| Crystal | Symmetry | System | observed | Theory | Remark | Result |
|---|---|---|---|---|---|---|
| Mn2CaP2 | No. 139 | magnetic moments reversed on every other (001) plane | Mn2CaP2 (P-3m1): ordered moment = 4.2 μB (single crystal, for Mn, 6 K, single-crystal neutron diffraction) | PBEsol | - | density of states within about 0.4 eV of the Fermi level 0.816 states/eV per atom; largest spin moment on one atom 0.991 μB; energy relative to the ferromagnetic start 9.99 meV per Mn atom |
| Pt2Mo2TiTa3 | No. 107 | - | - | HSE06 | - | formation energy -0.53 eV/atom |
| hafnium(IV) sulfide | No. 29 | - | - | TPSS | - | hole mass (harmonic mean over directions) 0.374 m_e |
| Co7Ge | No. 25 | - | - | AM05 | doubtful: it includes the strain energy of another functional's geometry | formation energy -0.06 eV/atom |
| Pd4Zr2HfAs4 | No. 6 | +2.25% [001] uniaxial strain | - | r2SCAN | - | longest distance from Hf to its first shell of neighbours 3.236 Å; mean transverse strain -0.745 % |
| PdZrSb | No. 62 | - | - | LDA | doubtful: it includes the strain energy of another functional's geometry | formation energy -0.77 eV/atom |
| ZnCo2Mn | No. 225 | - | - | PBEsol | - | formation energy 0.00 eV/atom |
| Pt7Lu | No. 225 | - | - | PET-OMAD-S (machine-learned potential) | - | longitudinal speed of sound in a polycrystal 3.823 km/s; transverse speed of sound in a polycrystal 1.753 km/s; elastic Debye temperature 235.1 K |